DFT (PBEsol) predicts that rhombohedral Al$_{2}$LuLaO$_{6}$ (R32, rhombohedral) (+2.4% (0001) biaxial strain) has a calculated minimum vertical band gap of 4.808 eV.
MACE-MPA-0 (machine-learned potential) gives D022 hafnium trialuminide a mean atomic volume of 16.9 Å^3/atom.
optB86b-vdW gives orthorhombic Nb$_{2}$ZrHfSi$_{4}$ (Pmmm, orthorhombic) an electronic DOS in a window of about ±0.2 eV centered on the Fermi energy of 0.498 states/eV per atom.
DFT (PBE) predicts that monoclinic AgW$_{3}$Ta (Cm, monoclinic) (7.5 GPa) has a calculated VBM–CBM gap of 0.00 eV.
In the lab, Sb2Te3 (tetradymite, R-3m) shows a band gap of 0.3 eV (298 K). r2SCAN0 predicts that orthorhombic Sb$_{2}$Te$_{3}$ (antimony(III) telluride) (Pnma, orthorhombic) (remark: doubtful: the k-points may have missed a band edge, or a crossing of bands) has a calculated VBM–CBM gap of 1.45 eV.
SevenNet-l3i5 (machine-learned potential) gives Sn5Ge3O8 (P4mm) (P4mm order with 50% unlike pairs) (remark: doubtful: it includes the strain energy of another functional's geometry) a ΔE$_{f}$ of -1.17 eV/atom.
GFN1-xTB (tight binding) predicts that trigonal SnGe$_{3}$ (P$\bar{3}$m1, trigonal) (-0.8% (0001) biaxial strain) has a ΔE vs. the undeformed cell of 1.283 meV per atom and a half-trace of the in-plane stress tensor (compression negative) of -0.988 GPa.
PBE+D3(BJ) gives orthorhombic W$_{2}$S$_{3}$Se (Pmn2$_{1}$, orthorhombic) a mean atomic volume of 18.0 Å^3/atom.
SevenNet-0 (machine-learned potential) gives orthorhombic W$_{2}$VTa (Pmmm, orthorhombic) a mean atomic volume of 16.0 Å^3/atom.
DFT (PBEsol) predicts that monoclinic V$_{2}$BiNaO$_{7}$ (C2, monoclinic) has a mean atomic volume of 15.0 Å^3/atom.
r2SCAN meta-GGA gives monoclinic Al$_{7}$GaP$_{8}$ (Pm, monoclinic) (under uniaxial strain of +2% in the [010] direction) a harmonic mean of the directional hole effective masses of 0.445 m0, a ΔE vs. the undeformed cell of 3.438 meV per atom and a uniaxial stress σ (positive in tension) of 2.663 GPa.
PET-OMat-S (machine-learned potential) gives rhombohedral ZrHf$_{2}$Ge$_{2}$O$_{10}$ (R3m, rhombohedral) an incompressibility of 227 GPa.
DFT (PBEsol) predicts that a nanosheet of GaS (gallium(II) sulfide) has a ΔE$_{f}$ of -0.64 eV/atom.
Measurements on AlGa3N4 (alloy, P63mc) find a band gap of 3.95 eV (film, 106 nm, 300 K, spectroscopic ellipsometry). GLLB-SC gives trigonal AlGa$_{3}$N$_{4}$ (P3m1, trigonal) a calculated minimum vertical band gap of 4.027 eV.
DFT (PBEsol) gives orthorhombic Sn$_{2}$La (Cmce, orthorhombic) an electronic DOS in a window of about ±0.4 eV centered on the Fermi energy of 0.669 states/eV per atom.
In experiments on AlSb (F-43m), the volume is 28.86 Å³/atom (diffraction). DFT (PBE) gives wurtzite AlSb (P63mc) a mean atomic volume of 30.1 Å^3/atom.